Compound  Symmetry  System  Theory  Remark  Result  measured
ordered AgGa0.5Al0.5S2  Ama2  -  SevenNet-l3i5+D3(BJ) (machine-learned potential)  -  highest phonon frequency at q = 0 for the cell used in the calculation 437.8 cm-1; total energy with respect to the I-4-ordered phase 90.42 meV per atom  -
ordered PbS0.25Se0.25Te0.5  C2  -  PET-OMat-S (machine-learned potential)  -  highest phonon frequency at q = 0 for the cell used in the calculation 177.1 cm-1; total energy with respect to the Pmm2-ordered phase 5.171 meV per atom  -
CrMoO6  P4/n  -  PET-MAD-S 1.6 (machine-learned potential)  -  highest phonon frequency at q = 0 for the cell used in the calculation 1016 cm-1  -
rhombohedral iron(III) fluoride  -  +1.5% (0001) biaxial strain  PET-OMat-S (machine-learned potential)  -  highest phonon frequency at q = 0 for the cell used in the calculation 624.7 cm-1; E_strain 0.754 meV per atom; mean in-plane normal stress in the tension-positive convention 0.574 GPa  -
seifertite (silica)  -  -  DFT-PBEsol  -  highest phonon frequency at q = 0 for the cell used in the calculation 903.3 cm-1  -
NiMn  P4/mmm  cell parameters taken from PtMn  MACE-MPA-0 (machine-learned potential)  doubtful: it relaxed to a cell whose proportions differ from the given one's by over 8%  highest phonon frequency at q = 0 for the cell used in the calculation 206.6 cm-1  -
indium  R-3m  -  PBE+D3(BJ)  doubtful: the k-mesh, or the interpolation on it, may be too coarse  highest phonon frequency at q = 0 for the cell used in the calculation 139.1 cm-1  -
tetragonal calcium titanate  -  -  DFT-PBE  -  highest phonon frequency at q = 0 for the cell used in the calculation 800.9 cm-1  -
ordered GaTe0.5Se0.5  Pbcm  -  PET-MAD-S 1.6 (machine-learned potential)  -  highest phonon frequency at q = 0 for the cell used in the calculation 261.1 cm-1; total energy with respect to the Fmmm-ordered phase 0.694 meV per atom  -
BaSrZrSnO6  P4_2/mmc  -  DFT-PBEsol  -  highest phonon frequency at q = 0 for the cell used in the calculation 799.2 cm-1; total energy with respect to the F-43m-ordered phase -1.780 meV per atom  -
ordered W0.5Mo0.5N  C2/c  -  PET-MAD-S 1.6 (machine-learned potential)  doubtful: the cells may differ in a second way, such as a distortion that only some of them made, so their differences needn't come from the stated change  highest phonon frequency at q = 0 for the cell used in the calculation 630.4 cm-1; total energy with respect to the Cm-ordered phase 44.25 meV per atom  -
LiAg2Sn  Pm-3m  -  DFT-PBEsol  -  highest phonon frequency at q = 0 for the cell used in the calculation 408.4 cm-1  -
simple cubic antimony  -  -  DFT-PBE  -  highest phonon frequency at q = 0 for the cell used in the calculation 76.57 cm-1  -
manganese selenide  R-3m  +1% (11-20) biaxial strain  SevenNet-0 (machine-learned potential)  -  highest phonon frequency at q = 0 for the cell used in the calculation 193.3 cm-1; E_strain 1.643 meV per atom; mean in-plane normal stress in the tension-positive convention 1.300 GPa  -
TiBrCl  Imma  -  PET-OMat-S (machine-learned potential)  -  highest phonon frequency at q = 0 for the cell used in the calculation 219.5 cm-1; total energy with respect to the P4/nmm-ordered phase -1.096 meV per atom  -
ordered Na0.5Li0.5Se  P3m1  -  DFT-PBEsol  -  highest phonon frequency at q = 0 for the cell used in the calculation 259.1 cm-1; total energy with respect to the P63/mmc-ordered phase -2.659 meV per atom  -
In4Se3S  P-6m2  -  PET-OMAD-S+D3(BJ) (machine-learned potential)  -  highest phonon frequency at q = 0 for the cell used in the calculation 276.6 cm-1; total energy with respect to the P3m1-ordered phase 0.014 meV per atom  -
sodium chromite  C2/m  -  DFT (r2SCAN)  -  highest phonon frequency at q = 0 for the cell used in the calculation 583.9 cm-1; largest single-site spin moment (m_max) 2.418 Bohr magnetons  -
rock-salt zinc oxide  -  -  PBEsol+U  -  highest phonon frequency at q = 0 for the cell used in the calculation 515.7 cm-1  -
ordered PbS0.25Se0.75  I4/mmm  -  PET-OMAD-S (machine-learned potential)  -  highest phonon frequency at q = 0 for the cell used in the calculation 182.3 cm-1; total energy with respect to the Pmm2-ordered phase 0.022 meV per atom  -
Sr2HfRuO6  P4/mbm  -  SevenNet-0 (machine-learned potential)  -  highest phonon frequency at q = 0 for the cell used in the calculation 781.2 cm-1; total energy with respect to the I4/m-ordered phase -5.095 meV per atom  -
PbSnOCl2  Pmmn  -  SevenNet-0 (machine-learned potential)  -  highest phonon frequency at q = 0 for the cell used in the calculation 400.2 cm-1  -
sodium tantalate  R3c  -  DFT-PBEsol  -  highest phonon frequency at q = 0 for the cell used in the calculation 942.5 cm-1  -
cuprous chromite  C2/m  -  DFT-PBE  -  highest phonon frequency at q = 0 for the cell used in the calculation 650.0 cm-1; largest single-site spin moment (m_max) 2.340 Bohr magnetons  CuCrO2 (R-3m): ordered moment = 2.8 μB (for Cr, give or take 0.2, the largest moment of an elliptical helix, at 5 K, by neutron diffraction, on a single crystal)
lithium metatitanate  C2/m  C2/m ordering, 39% unlike pairs  rigid-ion Morse (force field)  doubtful: it relaxed to a cell whose proportions differ from the given one's by over 8%  highest phonon frequency at q = 0 for the cell used in the calculation 823.8 cm-1; total energy with respect to the C2/c-ordered phase 142.9 meV per atom  -
NbFeB  Fmmm  -  PET-OMat-S (machine-learned potential)  -  highest phonon frequency at q = 0 for the cell used in the calculation 638.0 cm-1  -
ordered GaTe0.25Se0.25S0.5  Ama2  -  MACE-MPA-0 (machine-learned potential)  -  highest phonon frequency at q = 0 for the cell used in the calculation 322.2 cm-1; total energy with respect to the Fmm2-ordered phase 14.19 meV per atom  -
Pb2ZrGeO6  I4mm  Amm2 ordering, 100% unlike pairs  SevenNet-0+D3(BJ) (machine-learned potential)  -  highest phonon frequency at q = 0 for the cell used in the calculation 776.8 cm-1; total energy with respect to the Pmm2-ordered phase -19.85 meV per atom  -
rock-salt indium nitride  Fm-3m  -  DFT-PBEsol  -  highest phonon frequency at q = 0 for the cell used in the calculation 479.0 cm-1  -
WGe  P2_13  cell parameters taken from RuGe  MACE-MPA-0 (machine-learned potential)  -  highest phonon frequency at q = 0 for the cell used in the calculation 279.7 cm-1  -
GaF3  R-3c  on the lattice of AlF3  DFT (LDA)  -  highest phonon frequency at q = 0 for the cell used in the calculation 651.0 cm-1  -
potassium tantalate  Pm-3m  -  DFT-PBE  -  highest phonon frequency at q = 0 for the cell used in the calculation 854.4 cm-1  -